DFT results

* CsCdBr3 (P63/mmc), Zn substituting for Cd, 1 in 12: EV93 calculated maximum bandgap in the neighbourhood of the Fermi energy 3.625 eV, calculated energy separation between the highest filled and lowest empty states 3.625 eV [lab value: undoped CsCdBr3 (P63/mmc): optical gap = 4.1 eV (experimental value quoted from earlier work)]
* Cl6 Hg3 Se2 Zr1 (P21/c, monoclinic): r²SCAN calculated maximum bandgap in the neighbourhood of the Fermi energy 3.128 eV, calculated energy separation between the highest filled and lowest empty states 3.128 eV
* Ba2 O6 Sn1 Zr1 (P4/mmm, tetragonal), neutral interstitial tin, 30-atom simulation cell: r²SCAN calculated maximum bandgap in the neighbourhood of the Fermi energy 2.607 eV, calculated energy separation between the highest filled and lowest empty states 2.607 eV [lab value: undoped BaZr0.5Sn0.5O3 (alloy, Pm-3m): band gap = 4.2 eV (UV-vis diffuse reflectance at room temperature)]
* ilmenite-type ZnSnO3 (R-3), Co substituting for Zn, 25% Co: HSE calculated maximum bandgap in the neighbourhood of the Fermi energy 2.544 eV, calculated energy separation between the highest filled and lowest empty states 2.544 eV, total spin moment ms of the cell 3 μ_B, maximum local spin moment 2.695 μ_B [lab value: undoped ZnSnO3 (R-3): optical gap = 3.7 eV (at an unstated temperature, by optical absorption)]
* Mg1 Pb1 S1 Se1 (P-6m2, hexagonal), tellurium substituting for sulfur (next to 6 Mg), 1/8 substitution: r²SCAN+rVV10 calculated maximum bandgap in the neighbourhood of the Fermi energy 0.950 eV, calculated energy separation between the highest filled and lowest empty states 0.950 eV
* As3 Ga6 P2 Sb1 (Pmm2, orthorhombic), neutral antimony antisite on the phosphorus site, 24-atom simulation cell: HSE calculated maximum bandgap in the neighbourhood of the Fermi energy 1.157 eV, calculated energy separation between the highest filled and lowest empty states 1.157 eV
* cubic TiS2 (Fd-3m, cubic), silicon substituting for titanium, 1/16 substitution: r²SCANh calculated maximum bandgap in the neighbourhood of the Fermi energy 0.324 eV, calculated energy separation between the highest filled and lowest empty states 0.324 eV [lab value: undoped TiS2 (C6, P-3m1): optical gap = 0.7 eV (298 K, Ti1+xS2, x near 0)]
* 4H-SnS2, scandium substituting for tin, 1/8 substitution: HSE06+D3(BJ) calculated maximum bandgap in the neighbourhood of the Fermi energy 1.339 eV, calculated energy separation between the highest filled and lowest empty states 0.000 eV [lab value: undoped SnS2 (4-layer polytype, P63mc): band gap = 2.22 eV (optical absorption)]